Simulation summary

## Ba3W2O9 (space group R-3m, #166), at 3 GPa
r2SCAN meta-GGA results
mean atomic volume: 13.9 A^3/atom
experiment: Ba3W2O9 (R-3c) at ambient pressure: volume = 14.80 Å³/atom (diffraction)

## In3GaAs2Sb2 (space group Amm2, #38), -2% biaxial strain in the (010) plane
r2SCAN meta-GGA results
lattice parameter a: 4.307 Å
lattice parameter b: 8.958 Å
length of lattice vector c: 12.23 Å
density: 5.685 g/cm^3
average nearest-neighbour interatomic distance: 2.609 Å
shortest In–neighbor distance in the first coordination shell: 2.613 Å